DFT results

r2SCAN run on Hf3O [R-3c], (20-25) surface finished: surface formation energy = 2.30 J m⁻²
r2SCAN run on SrNdCuS3 [Pnma], elements: metals finished: minimum anti-site pair energy = 0.33 eV
the study of doping limits (r2SCAN, against HSE06's band edges) run on La2Pd2O7 [Fd-3m] finished: depth of the n-type pinning level below the bottom of the conduction band = -0.617 eV, p-type pinning energy relative to the VBM = 0.25 eV
r2SCAN+rVV10 run on Ga2SiTe [I-42d], interstitial Mg (remark: with the framework broken) finished: binding energy E_b of one inserted Mg atom = -1.46 eV
r2SCAN run on Mn3MoS6 [P-1], (-213) surface (remark: on (−213), next to Mn and S) finished: activation barrier E_a for dissociative adsorption of H2(g) calculated with the r2SCAN functional = 0.764 eV, r2SCAN dissociative adsorption energy of H2 (adjacent fragments) = 0.53 eV, TS energy for H2 bond scission calculated with the r2SCAN meta-GGA = 0.76 eV
r2SCAN+U run on LiFeSi4O10 [P2/c] finished: bulk elastic modulus = 46 GPa
the study of doping limits (r2SCAN, against HSE06's band edges) run on AgHg2InSe4 [Cm] finished: depth of the n-type pinning level below the bottom of the conduction band = -0.56 eV, p-type pinning energy relative to the VBM = 0.24 eV, higher of the two doping limits, each measured into the gap from its band edge = 0.24 eV
r2SCAN+rVV10 run on La2Sn2O7 [P21/m] finished: formation energy = -2.59 eV/atom; vs measured: La2Sn2O7 (Fd-3m): formation enthalpy = -3091 kJ/mol (drop solution calorimetry with the oxides' enthalpies)